{"formula": "Pb2SnMg2S5", "sg": "R3m", "xc": "PET-MAD-S 1.6 (machine-learned potential)", "bulk elastic modulus [GPa]": 62}
{"formula": "cubic BaO3Ti", "xc": "MS2", "volume [Å³/atom]": 12.7, "measured": "volume = 12.86 Å³/atom (diffraction)"}
{"formula": "Cs2I6MnNi", "sg": "#164", "xc": "GGA-PBE", "formation energy from the elements [eV per atom]": -0.92}
{"formula": "MoSe2Te2W", "sg": "#187", "case": "+2.4% biaxial strain in the (0001) plane, other dimensions held", "xc": "HSE06@PBE", "remark": "doubtful: the step to a band edge, which was taken from another method's bands, may not hold here", "calculated Eg [eV]": 0.75}
{"formula": "BiFe2LaO6", "sg": "#146", "case": "-0.8% biaxial strain in the (0001) plane", "xc": "HSE", "net spin moment [μB/atom]": 1.00}
{"formula": "MoSe4W", "sg": "#187", "case": "-0.75% biaxial strain in the (0001) plane", "xc": "PET-OMat-S+D3(BJ) (machine-learned potential)", "volume [Å³/atom]": 19.7}
{"formula": "Al2FeLa3O9", "sg": "#123", "xc": "GGA-PBE", "lattice parameter a [Å]": 3.815, "c lattice constant [Å]": 11.52, "density [g cm⁻³]": 6.637, "average distance from each atom to its closest neighbor [Å]": 2.062, "shortest O–neighbor distance in the first coordination shell [Å]": 1.895, "maximum first-shell O–neighbour separation r_max [Å]": 1.964}
{"formula": "HfN6Nb2Ti2Zr", "sg": "#156", "xc": "GGA-PBEsol", "lattice parameter a [Å]": 3.090, "c lattice constant [Å]": 30.37, "density [g cm⁻³]": 8.404, "average distance from each atom to its closest neighbor [Å]": 2.168, "shortest Ti–neighbor distance in the first coordination shell [Å]": 2.109, "maximum first-shell Ti–neighbour separation r_max [Å]": 2.175}
{"formula": "N5Nb2Ti3", "sg": "#139", "case": "+3% uniaxial strain along [100], other dimensions held", "xc": "r²SCAN", "average distance from each atom to its closest neighbor [Å]": 2.136, "shortest N–neighbor distance in the first coordination shell [Å]": 2.084, "maximum first-shell N–neighbour separation r_max [Å]": 2.192}
{"formula": "chalcopyrite AgAlTe2", "case": "+0.8% biaxial strain in the (001) plane", "xc": "GGA-PBE", "calculated Eg [eV]": 1.01, "measured": "unstrained AgAlTe2 (I-42d): band gap = 2.27 eV (300 K, room-temperature measurement quoted from Tell et al.)"}
{"formula": "Ga3Se2S", "case": "sheet", "xc": "HSE06@PBE", "E_vac − E_CBM [eV]": 3.63}
{"formula": "WMoO6", "sg": "Amm2", "case": "+3% uniaxial strain along [010], other dimensions held", "xc": "PET-OMat-S (machine-learned potential)", "E(ε) − E(0) [meV atom⁻¹]": 7.402, "uniaxial normal stress (compression negative) [GPa]": 5.115}
{"formula": "Cd2Mg2Se3Te", "sg": "#156", "xc": "GGA-PBEsol", "second-order elastic constant C13 [GPa]": 33.47, "second-order elastic constant C33 [GPa]": 73.23, "second-order elastic constant C44 [GPa]": 11.85, "VRH Poisson's ratio": 0.365, "isotropic aggregate VP [km s⁻¹]": 3.752, "shear sound speed (polycrystalline) [km s⁻¹]": 1.730}
{"formula": "monoclinic Cr3Se4", "sg": "#12", "case": "-1% uniaxial strain along [010]", "xc": "MACE-MPA-0 (machine-learned potential)", "volume [Å³/atom]": 20.1}
{"formula": "zinc-blende NV", "xc": "TPSS", "formation energy from the elements [eV per atom]": -0.81, "measured": "NV (Fm-3m): formation enthalpy = -217.2 kJ/mol (298 K)"}
{"formula": "CO4Sn", "sg": "#82", "case": "+2.4% biaxial strain in the (001) plane", "xc": "GGA-PBE", "εzz (z normal to the (001) plane) [%]": -3.764}
{"formula": "Zr2HfO6", "sg": "I4/mmm", "case": "at 3 GPa", "xc": "HSE06@PBE", "calculated direct band gap [eV]": 5.577}
{"formula": "AlGa2NSb2", "sg": "#119", "case": "+2% biaxial strain in the (110) plane", "xc": "PET-MAD-S 1.6 (machine-learned potential)", "E(ε) − E(0) [meV atom⁻¹]": 4.920, "direction-averaged in-plane stress σip (positive for tension) [GPa]": 1.772}
{"formula": "WSTe", "sg": "P-6m2", "case": "+3.6% uniaxial strain along [11-20]", "xc": "LDA (VWN)", "remark": "doubtful: it includes the strain energy of another functional's geometry", "E(ε) − E(0) [meV atom⁻¹]": 18.00}
{"formula": "LiMgPd2", "sg": "#225", "xc": "PET-OMat-S (machine-learned potential)", "isotropic aggregate VP [km s⁻¹]": 4.373, "shear sound speed (polycrystalline) [km s⁻¹]": 2.269, "θD from the mean sound velocity [K]": 307.5}
{"formula": "HfO8Zr3", "sg": "#71", "xc": "GGA-PBE", "formation energy from the elements [eV per atom]": -3.45}
{"formula": "Zr2TiSnTe8", "sg": "P2/m", "xc": "GGA-PBE", "DOS near EF (about ±0.4 eV) [states/eV per atom]": 0.429}
{"formula": "O3PbZr", "sg": "#38", "case": "+1.12% shear strain between [001] and [010]", "xc": "GGA-PBE", "average distance from each atom to its closest neighbor [Å]": 2.112, "shortest Pb–neighbor distance in the first coordination shell [Å]": 2.382, "maximum first-shell Pb–neighbour separation r_max [Å]": 2.686}
{"formula": "AgGa2Hf", "sg": "#123", "case": "-3% biaxial strain in the (001) plane", "xc": "GGA-PBEsol", "DOS near EF (about ±0.2 eV) [states/eV per atom]": 0.328, "average Fermi velocity [10⁵ m/s]": 7.045}
{"formula": "Li4O4Pb", "sg": "#63", "xc": "GGA-PBEsol", "calculated Eg [eV]": 1.48}
{"formula": "Cd4O8SiSn", "sg": "#82", "case": "+0.75% uniaxial strain along [001]", "xc": "GGA-PBEsol", "lattice parameter a [Å]": 7.611, "c lattice constant [Å]": 7.010, "density [g cm⁻³]": 5.925, "average distance from each atom to its closest neighbor [Å]": 1.917, "shortest Si–neighbor distance in the first coordination shell [Å]": 1.658, "maximum first-shell Si–neighbour separation r_max [Å]": 1.658}
{"formula": "C2Hf3N3Zr2", "sg": "#160", "case": "-1.6% biaxial strain in the (0001) plane", "xc": "GGA-PBE", "εzz (z normal to the (0001) plane) [%]": 1.044}
{"formula": "HfS2Se2W", "case": "2D form", "xc": "MS2", "remark": "doubtful", "work function [eV]": 5.71}
{"formula": "Zn2TeSe", "sg": "P3m1", "xc": "MACE-MPA-0 (machine-learned potential)", "remark": "without LO-TO splitting", "highest Γ-point phonon frequency [cm^-1]": 209}
{"formula": "Na", "sg": "#229", "case": "at 6 GPa", "xc": "DFT-LDA", "volume [Å³/atom]": 23.6, "measured": "Na (Im-3m) at ambient pressure: volume = 37.71 Å³/atom (5 K, diffraction)"}
{"formula": "AsCu2Mn2Sb", "sg": "#99", "xc": "PW91", "remark": "not the ground state; doubtful: it includes the strain energy of another functional's geometry", "formation energy from the elements [eV per atom]": 0.12}
{"formula": "Ag2TaTi", "sg": "#10", "xc": "PET-OMat-S (machine-learned potential)", "Voigt–Reuss–Hill shear modulus [GPa]": 34.17, "modulus of elasticity (Hill average) [GPa]": 93.89, "VRH Poisson's ratio": 0.374, "isotropic aggregate VP [km s⁻¹]": 4.012, "shear sound speed (polycrystalline) [km s⁻¹]": 1.800, "θD from the mean sound velocity [K]": 232.8}